DFT results

| crystal | space group | system | functional | remark | result | experiment |
|---|---|---|---|---|---|---|
| Zr3NbC4 | R-3m | - | PW91 | - | density of states within about 0.2 eV of the Fermi energy 0.273 states/eV per atom | - |
| OsNbLi2S6 | R-3, rhombohedral | under an applied pressure of 6 GPa | PBE | - | density of states within about 0.2 eV of the Fermi energy 0.661 states/eV per atom | - |
| NbNaS2 | P63/mmc, hexagonal | - | PBE | - | elastic constant C33 137.4 GPa; elastic constant C44 39.90 GPa | - |
| AlBaBO3F2 | P-62c, hexagonal | uniaxial strain ε = -1.5% along [0001] | WC | - | computed band gap 6.45 eV | unstrained AlBaBO3F2 (P-62c): optical gap 7.52 eV (UV absorption edge) |
| LuTaO4 (lutetium tantalate) | P-4m2, tetragonal | under an applied pressure of 1.5 GPa | optB88-vdW | - | computed band gap 2.15 eV | - |
| ordered Ge1.5Si1.5N4 | R3, rhombohedral | +1.6% isotropic strain within the (0001) plane | LDA | - | perpendicular strain ε_⊥ along the (0001) normal -0.795 % | - |
| Al2CoPtRu2 | P4mm, tetragonal | - | SevenNet-0 (machine-learned potential) | without LO-TO splitting | top zone-centre optical mode 337 cm⁻¹ | - |
| Pt3Ir | P4/mmm, tetragonal | applied [100]–[001] shear of +2.4% | PBE | - | density of states within about 0.2 eV of the Fermi energy 1.702 states/eV per atom; strain-induced change in total energy 2.842 meV/atom; stress in shear 2.474 GPa | - |
| ZrHf2Y | Pmm2, orthorhombic | uniaxial strain ε = +1.2% along [001] | PBE | - | volume per atom 24.7 A^3/atom | - |
| VFe3Cd3O8 | C2/m, monoclinic | - | PBE+U | - | magnetization M 0.20 Bohr magnetons per atom | - |
| AlIrCoTi | P4mm, tetragonal | - | vdW-DF-cx | - | density of states within about 0.2 eV of the Fermi energy 0.837 states/eV per atom; avg. Fermi velocity v_F 2.331 10⁵ m/s; electron spin polarization in an energy window around E_F 0.13 %; largest on-site spin moment 0.360 Bohr magnetons | - |
| SnSi3O8 | Fmm2 | - | r2SCAN | doubtful | hole conductivity effective mass (directional harmonic mean) 2.024 m_0 | - |